First-principles data

GaCu2N2I [I-4m2], in the Cu2AlN2I lattice by WC => calculated band gap 0.0 eV
Ba2HfTe4 [I4/mmm] by PET-OMAD-S (machine-learned potential) => average volume per atom 37 Å^3/atom
NaCl-type thallium(I) bromide by r²SCAN (remark: without LO-TO splitting) => top zone-centre optical mode 56 cm⁻¹; vs experimental value: TlBr (CsCl type, Pm-3m): zone-centre TO phonon = 5.6 meV (4 K)
CoFeMn2 [Pmmm], biaxial ε∥ = +1%, (001) plane by MEAM (force field) (remark: doubtful: it relaxed to a cell whose proportions differ from the given one's by over 8%) => E(ε) − E(0) 2.156 meV/atom, average in-plane stress (tensile positive) 2.869 GPa
MnSiO4 [Cmmm], biaxial ε∥ = +1%, (001) plane by GGA-PBE => net spin moment 0.0 μB/atom
SnGe2Se3 [Immm] by GGA-PBEsol => density ρ 6.018 g/cm³, mean NN distance 2.790 Å, unit cell dimension a 4.012 Å, unit-cell parameter b 5.699 Å, cell length c 12.09 Å, average distance from the Se site to its 6 nearest neighbors 2.847 Å
WCdMg2Te6 [Imm2] by r²SCAN => density ρ 4.807 g/cm³, mean NN distance 2.680 Å, unit cell dimension a 8.506 Å, unit-cell parameter b 8.807 Å, cell length c 10.24 Å, mean first-shell distance at the Te site 2.883 Å
ordered Sr0.5Ca0.5ZrO3 [Cmmm] by r²SCAN => average volume per atom 14 Å^3/atom
ordered Ga0.25Al0.75N [P-43m], -3% (001) biaxial strain, out-of-plane dimension fixed by HSE06@PBE => calculated band gap 4.7 eV; vs experimental value: Ga0.25Al0.75N (alloy, wurtzite, P63mc): band gap = 5.25 eV (film, 300 K, deep-UV photoluminescence)
WCr3O8 [Pm] by r²SCAN => calculated band gap 0.0 eV
Tl3NbSe4 [I-43m] by GW (G0W0@PBE) => calculated band gap 2.6 eV
GeSe (germanium monoselenide), two-dimensional structure, +1.2% uniaxial strain along the shortest lattice vector by DFT-LDA => E(ε) − E(0) 0.774 meV/atom, uniaxial stress (tension positive) 0.524 N/m
NiPd3Si8 [Pmmm], in the Co3NiSi8 lattice by LDA (VWN) => calculated band gap 0.0 eV
Tl2Ba2CuO6 (Tl2201) [I4/mmm], [110] axis strained uniaxially by +1.5% by GGA-PBE => calculated band gap 0.0 eV
ZrNb5CN5 [P4mm] by AM05 => calculated band gap 0.0 eV
FeCo [R-3m] by GGA-PBEsol => DOS near EF (about ±0.4 eV) 1.342 states/eV per atom, spin polarization around the Fermi energy -19.39 %, largest local spin magnetic moment μ_spin 2.255 μB; vs experimental value: Fe0.5Co0.5 (alloy): ordered moment = 2.9 μB (for Fe, neutron diffraction)